## AuMnP in P-62m, #189
MACE-MPA-0 (machine-learned potential) results
volume per atom: 16.3 Å³ per atom

## YAlO3 in Imma, +0.75% uniaxial strain along [001]
DFT-PBEsol results
volume per atom: 10.1 Å³ per atom
measured: unstrained YAlO3 (P63/mmc): volume = 12.34 Å³/atom (diffraction)

## CoRh2Ni3Al6 in Pmm2, #25
DFT-PBEsol results
volume per atom: 12.2 Å³ per atom

## LaGdO3 in P3m1, #156, under biaxial strain of -2% in the (0001) plane
MACE-MPA-0 (machine-learned potential) results
volume per atom: 15.2 Å³ per atom

## VTaO4 in Cmc21, #36
PET-OMat-S (machine-learned potential) results
volume per atom: 12.5 Å³ per atom

## Al4N3P in Pm, #6
DFT-PBE results
volume per atom: 12.7 Å³ per atom

## Ba2ZrSnO6 in P4/mmm, +2.4% biaxial strain in the (110) plane
LAK results
volume per atom: 15.3 Å³ per atom

## B2 NbRu
DFT (r2SCAN) results
volume per atom: 15.8 Å³ per atom
measured: volume = 16.14 Å³/atom (diffraction)

## Ga6InAlN8 in P-42m
DFT-PBEsol results
volume per atom: 11.7 Å³ per atom

## Cd4S3Se in P3m1, #156
PBE+D3(BJ) results
volume per atom: 25.6 Å³ per atom

## In2CS in P3m1, #156
PET-OMAD-S (machine-learned potential) results
volume per atom: 20.6 Å³ per atom

## Sc2InGaS6 in P-3m1, #164
DFT-PBE results
volume per atom: 22.9 Å³ per atom

## Bi4MnO8 in P63mc, #186
PBE+U results
volume per atom: 17.0 Å³ per atom

## BaLiAgGeSe4 in I-4, #82
PET-MAD-S 1.6+D3(BJ) (machine-learned potential) results
volume per atom: 25.7 Å³ per atom

## Nb5Se4 in I4/m, #87
DFT-PBEsol results
volume per atom: 18.3 Å³ per atom

## HfZr2NbN4 in Cmmm, #65, under biaxial strain of +1.5% in the (001) plane
DFT-PBEsol results
volume per atom: 11.6 Å³ per atom

## alpha-quartz SiO2 in P3221, +2% biaxial strain in the (0001) plane
non-SCC DFTB (tight binding) results
volume per atom: 12.8 Å³ per atom
measured: unstrained SiO2 (P3221): volume = 12.55 Å³/atom (diffraction)

## MnVO3 in R-3
DFT-PBE results
volume per atom: 10.3 Å³ per atom

## Ba6SiGeO10 in I-42m, #121, under biaxial strain of -0.5% in the (110) plane
MACE-MPA-0 (machine-learned potential) results
volume per atom: 17.8 Å³ per atom

## BaSrZr2O6 in Pmm2, #25
DFT-PBEsol results
volume per atom: 14.4 Å³ per atom

## Ba2SnTiO6 in P4/mmm, #123
SevenNet-l3i5 (machine-learned potential) results
volume per atom: 13.9 Å³ per atom

## TiCu in P-6m2, #187
DFT (r2SCAN) results
volume per atom: 14.1 Å³ per atom
measured: TiCu (P4/mmm): volume = 14.08 Å³/atom (diffraction)

## spinel CdIn2O4, under biaxial strain of +2.25% in the (110) plane
DFT-PBE results
volume per atom: 14.7 Å³ per atom
measured: unstrained CdIn2O4 (Fd-3m): volume = 13.75 Å³/atom (diffraction)

## MgZnO2 in R3m, #160, under biaxial strain of -2.25% in the (10-10) plane
DFT-PBEsol results
volume per atom: 11.6 Å³ per atom